{"formula": "Hf4GeC2Bi", "sg": "P-6m2", "xc": "r2SCAN", "volume [Å³ per atom]": 17.0}
{"formula": "NaMg2TcN4", "sg": "Pmn21", "xc": "r2SCAN", "volume [Å³ per atom]": 13.5}
{"formula": "NaTiVS4", "sg": "Cm", "xc": "r2SCAN", "volume [Å³ per atom]": 20.3}
{"formula": "YZnAl2", "sg": "Cmcm", "xc": "r2SCAN", "volume [Å³ per atom]": 19.3}
{"formula": "Rb2HgNbBr6", "sg": "R-3m", "xc": "r2SCAN+rVV10", "volume [Å³ per atom]": 41.7}
{"formula": "NbMn4Ru", "sg": "F-43m", "xc": "r2SCAN", "volume [Å³ per atom]": 13.3}
{"formula": "La8MgAg2", "sg": "C2/m", "xc": "r2SCAN", "volume [Å³ per atom]": 32.8}
{"formula": "TlAgCo2Br6", "sg": "C2/c", "xc": "r2SCAN+U+rVV10", "volume [Å³ per atom]": 29.1}
{"formula": "Ag(O2)F", "sg": "Cmcm", "xc": "r2SCAN+rVV10", "volume [Å³ per atom]": 13.0}
{"formula": "ZrFe4Au", "sg": "F-43m", "xc": "r2SCAN", "volume [Å³ per atom]": 14.2}
{"formula": "BaCaZn17", "sg": "R3m", "xc": "r2SCAN", "volume [Å³ per atom]": 16.6}
{"formula": "(NH4)4HgBr6", "sg": "P4/mnc", "xc": "r2SCAN+rVV10", "volume [Å³ per atom]": 13.2}
{"formula": "SrAl(PO4)2", "sg": "P-3m1", "xc": "r2SCAN", "volume [Å³ per atom]": 12.5}
{"formula": "Sr6BiO8", "sg": "Fm-3m", "xc": "r2SCAN", "volume [Å³ per atom]": 17.9}
{"formula": "AlH2Cl3", "sg": "Cmcm", "xc": "r2SCAN+rVV10", "volume [Å³ per atom]": 19.7}
{"formula": "Co4As3S5", "sg": "R3", "xc": "r2SCAN", "volume [Å³ per atom]": 14.2}
{"formula": "Tl3PbZn2F9", "sg": "P-3m1", "xc": "r2SCAN", "volume [Å³ per atom]": 16.3}
{"formula": "CuAmOSe", "sg": "P4/nmm", "xc": "r2SCAN", "volume [Å³ per atom]": 17.2}
{"formula": "CsTlIn2I8", "sg": "R-3", "xc": "r2SCAN+rVV10", "volume [Å³ per atom]": 45.9}
{"formula": "Sr2CuAuSb2", "sg": "P-6m2", "xc": "r2SCAN+rVV10", "volume [Å³ per atom]": 26.8}
{"formula": "Sc2O2S", "sg": "P-3m1", "observed": "Sc2O2S (P63/mmc): volume = 13.43 Å³/atom (diffraction)", "xc": "r2SCAN", "volume [Å³ per atom]": 13.5}
{"formula": "Na5Au3", "sg": "I4/mcm", "xc": "r2SCAN", "volume [Å³ per atom]": 23.1}
{"formula": "La2RhAg2", "sg": "C2/m", "xc": "r2SCAN", "volume [Å³ per atom]": 24.8}
{"formula": "Sr8PdGa2", "sg": "C2/m", "xc": "r2SCAN", "volume [Å³ per atom]": 37.5}
{"formula": "TaV2W3", "sg": "P4/mmm", "xc": "r2SCAN", "volume [Å³ per atom]": 15.2}
{"formula": "Ba5Rh2Au2", "sg": "Cmce", "xc": "r2SCAN", "volume [Å³ per atom]": 32.8}
{"formula": "C16H12BrFO2S", "sg": "P-1", "xc": "r2SCAN+rVV10", "volume [Å³ per atom]": 10.7}
{"formula": "CaTaIr2", "sg": "P4/mmm", "xc": "r2SCAN", "volume [Å³ per atom]": 18.3}
{"formula": "C13H19NO7", "sg": "P21", "xc": "r2SCAN+rVV10", "volume [Å³ per atom]": 8.3}
{"formula": "C3H4Cl2N4O4", "sg": "Cc", "observed": "volume = 12.22 Å³/atom (150 K, diffraction)", "xc": "r2SCAN+rVV10", "volume [Å³ per atom]": 11.7}
{"formula": "Ca2IrPdP2", "sg": "Pmc21", "xc": "r2SCAN", "volume [Å³ per atom]": 19.6}
{"formula": "CeMnSe3", "sg": "P21/m", "xc": "r2SCAN", "volume [Å³ per atom]": 23.9}